First-principles data

When monoclinic Ga$_{4}$O$_{3}$ [P2$_{1}$/c] is calculated with DFT (r2SCAN), the volume is 15.4 Å³/atom.
We ran DFT (r2SCAN) on tetragonal Ba$_{2}$Ti$_{2}$Te$_{5}$ [I4/mmm] and found that its volume is 32.6 Å³/atom.
We ran DFT (r2SCAN) on orthorhombic SrAgAuGe [Amm2] and found that its volume is 23.5 Å³/atom.
When monoclinic CuNi$_{2}$PtO$_{5}$ [Cm] is calculated with r2SCAN+U, the volume is 10.6 Å³/atom.
We ran r2SCAN+rVV10 on triclinic Ga$_{2}$TaSe$_{5}$ [P$\bar{1}$] and found that its volume is 24.1 Å³/atom.
We ran DFT (r2SCAN) on rhombohedral Mn$_{3}$MoN$_{4}$ [R$\bar{3}$m] and found that its volume is 9.6 Å³/atom.
We ran DFT (r2SCAN) on tetragonal Cu$_{4}$MoO$_{5}$ [P42$_{1}$2] and found that its volume is 13.0 Å³/atom.
We ran DFT (r2SCAN) on monoclinic Ta$_{3}$B [P2/m] and found that its volume is 14.7 Å³/atom.
When Ni3P2 [Cmcm] (no spin) is calculated with r2SCAN+rVV10, the volume is 12.3 Å³/atom.
When monoclinic MgGeO$_{2}$(OH)$_{2}$ [Cm] is calculated with HSE06+D3, the volume is 7.6 Å³/atom.
We ran DFT (r2SCAN) on orthorhombic Bi$_{3}$RuO$_{7}$ [C222$_{1}$] and found that its volume is 14.2 Å³/atom.
When tetragonal K$_{2}$PtO$_{4}$ [I4/mmm] is calculated with DFT (r2SCAN), the volume is 19.2 Å³/atom.
We ran DFT (r2SCAN) on monoclinic Ba$_{2}$CuCoN$_{2}$ [P2$_{1}$/c] and found that its volume is 20.7 Å³/atom.
When monoclinic V$_{3}$Se$_{5}$ [C2/m] is calculated with r2SCAN+rVV10, the volume is 20.2 Å³/atom.
We ran DFT (r2SCAN) on monoclinic Hf$_{3}$O$_{5}$ [C2] and found that its volume is 12.3 Å³/atom.
When SrCa2In2N4 [P21/m] is calculated with DFT (r2SCAN), the volume is 16.9 Å³/atom.
When rhombohedral GaMoSbSe$_{5}$ [R3m] is calculated with r2SCAN+rVV10, the volume is 22.4 Å³/atom.
We ran r2SCAN+U+rVV10 on trigonal Mn$_{2}$FeO$_{6}$ [P$\bar{3}$1m] and found that its volume is 10.4 Å³/atom.
When triclinic KTiCd$_{5}$ [P$\bar{1}$] is calculated with DFT (r2SCAN), the volume is 23.2 Å³/atom.
When Bi2ZnZrO6 [P21] is calculated with r2SCAN+rVV10, the volume is 13.7 Å³/atom.
When rhombohedral MgZrAs$_{2}$Se$_{6}$ [R3] is calculated with r2SCAN+rVV10, the volume is 24.2 Å³/atom.
When triclinic K$_{6}$PbMgSc$_{4}$S$_{12}$ [P$\bar{1}$] is calculated with hybrid DFT (HSE06), the volume is 23.4 Å³/atom.
We ran r2SCAN+rVV10 on monoclinic SbPSe$_{4}$ [C2/m] and found that its volume is 27.8 Å³/atom.
We ran DFT (r2SCAN) on BaNdV2O6 [P4/mmm] and found that its volume is 11.8 Å³/atom.
When orthorhombic YAuRu$_{2}$O$_{6}$ [Cmcm] is calculated with DFT (r2SCAN), the volume is 12.7 Å³/atom.
We ran r2SCAN+rVV10 on trigonal ErY$_{3}$Cu$_{4}$Ge$_{4}$ [P3m1] (without spin polarization) and found that its volume is 18.6 Å³/atom.
We ran DFT (r2SCAN) on Cs4BaAu6 [R-3c] and found that its volume is 41.5 Å³/atom.
We ran r2SCAN+rVV10 on rhombohedral SrSn$_{2}$ [R$\bar{3}$m] and found that its volume is 33.2 Å³/atom.
We ran DFT (r2SCAN) on tetragonal Mn$_{2}$ZnGa [I4/mmm] and found that its volume is 14.1 Å³/atom.
When triclinic MoO$_{2}$(SeO$_{3}$) [P$\bar{1}$] is calculated with r2SCAN+rVV10, the volume is 14.4 Å³/atom.
When tetragonal CoF$_{3}$ [I4/mcm] is calculated with r2SCAN+U, the volume is 13.8 Å³/atom. Experimentally, CoF3 (R-3c) has a volume of 12.09 Å³/atom (diffraction).
When orthorhombic Ti$_{2}$CrSn$_{4}$ [Pbcm] is calculated with DFT (r2SCAN), the volume is 21.1 Å³/atom.